When rhombohedral Al₄CdAs₄S [No. 160] (+1.5% biaxial strain in the (0001) plane) is calculated with r²SCAN, the lattice constant a is 4.088 Å, the lattice constant c is 49.27 Å, the ρ_calc is 3.856 g/cm3, the mean nearest-neighbour distance is 2.443 Å, the d_min(Cd–first shell) is 2.590 Å and the d_max from Cd to its first coordination shell is 2.591 Å.
We ran r²SCAN on tetragonal Al₄PtNi [No. 123] and found that its ρ_calc is 6.236 g/cm3, its mean nearest-neighbour distance is 2.468 Å, its average distance between Pt and its 8 nearest neighbours is 2.553 Å and its average distance between Ni and its 8 nearest neighbours is 2.451 Å.
We ran GGA-PBEsol on trigonal Zr₂HfSiC₄ [No. 156] (+0.75% biaxial strain in the (11-20) plane) and found that its strain energy is 1.357 meV per atom and its mean in-plane stress (negative in compression) is 2.008 GPa.
When full-Heusler Ru₂VSi (at 7.5 GPa) is calculated with r2SCAN+rVV10 (remark: not the ground state), the V/N is 12.5 Å3/atom.
We ran PET-OMat-S (machine-learned potential) on monoclinic Sr₃Ba₃P₃ICl₂ [No. 8] (-1.2% biaxial strain in the (001) plane) and found that its strain energy is 1.912 meV per atom and its mean in-plane stress (negative in compression) is -0.713 GPa.
When tetragonal ZnAgSr [No. 129] is calculated with GGA-PBEsol, the electronic density of states near the Fermi level (within about 0.2 eV) is 0.563 states/eV per atom, the shear modulus (VRH average) is 15.27 GPa, the polycrystalline Young's modulus (Hill) is 40.47 GPa, the elastic constant C11 is 62.86 GPa, the elastic constant C12 is 21.30 GPa and the elastic constant C13 is 32.17 GPa.
When hexagonal ZnRuZr [No. 189] is calculated with GGA-PBEsol, the calculated E_g is 0.00 eV.
We ran N12 on ScAlO3 perovskite [Pnma] and found that its V/N is 9.1 Å3/atom. When it is measured, the volume is 9.30 Å³/atom (293 K, diffraction).
We ran HSE on Al6PAs4Sb [P3m1] and found that its calculated direct band gap is 1.288 eV and its hole effective mass m_h* harmonically averaged over directions is 0.291 m0.
We ran PET-OMat-S+D3(BJ) (machine-learned potential) on tetragonal Rb₂SeCl₄I₂ [No. 139] and found that its maximum phonon frequency at Γ (simulation cell) is 256.6 cm⁻¹.
When monoclinic Al₃Ti₆CN₂ [No. 12] (on the lattice of Hf6Al3CN2) is calculated with GGA-PBEsol (remark: without LO-TO splitting), the highest-frequency Γ mode without LO–TO splitting is 589 cm⁻¹.
When HfTaGa [P4/nmm] is calculated with r²SCAN, the maximum phonon frequency at Γ (simulation cell) is 227.7 cm⁻¹.